With r2SCAN+rVV10 shifted to the HSE06 gap, we obtain for orthorhombic BaDy2Te4 (Pnma) a refractive index n along [100] at λ = 589 nm of 3.11, a real part of the refractive index for E ∥ b at 589 nm of 3.28 and a refractive index along the c axis at 589 nm of 3.20. Calculations on triclinic AgCu2MgO10Se2 (P1) with r2SCAN shifted to the HSE06 gap yield a refractive index n at 52° from [010] (λ = 589 nm) of 2.63, a n (λ = 589 nm, E at 42° to c) of 2.03 and a RI at 589 nm (vibration direction 49° from a) of 2.40. With r2SCAN+rVV10 shifted to the HSE06 gap, we obtain for Fr4CrTe4 (I-42m) an ordinary refractive index at 589 nm of 2.22 and a refractive index along the c axis at 589 nm of 2.16. Calculations on rhombohedral AgRb3Se2 (R-3c) with r2SCAN+rVV10 shifted to the HSE06 gap yield an ordinary refractive index at 589 nm of 1.92 and a refractive index along the c axis at 589 nm of 2.19. Calculations on orthorhombic Ba5Bi2Si (Pnma) with r2SCAN+rVV10 shifted to the HSE06 gap yield a refractive index n along [100] at λ = 589 nm of 3.73, a real part of the refractive index for E ∥ b at 589 nm of 3.10 and a refractive index along the c axis at 589 nm of 3.14. Calculations on CdZnO2 (P3m1) with r2SCAN shifted to the HSE06 gap yield an ordinary refractive index at 589 nm of 2.18 and a refractive index along the c axis at 589 nm of 2.40. With r2SCAN shifted to the HSE06 gap, we obtain for SrAl2SiO3N2 (P212121) a refractive index n along [100] at λ = 589 nm of 1.81, a real part of the refractive index for E ∥ b at 589 nm of 1.80 and a refractive index along the c axis at 589 nm of 1.80. With r2SCAN shifted to the HSE06 gap, we obtain for trigonal KNaO4S (P-3m1) an ordinary refractive index at 589 nm of 1.54 and a refractive index along the c axis at 589 nm of 1.56. Experimentally, KNaO4S (P3m1) has a refractive index of 1.494 (powder, at 589 nm, along c, grain immersion). Experimentally, KNaO4S (phase not stated) has a refractive index of 1.49 (at 589 nm, in the basal plane).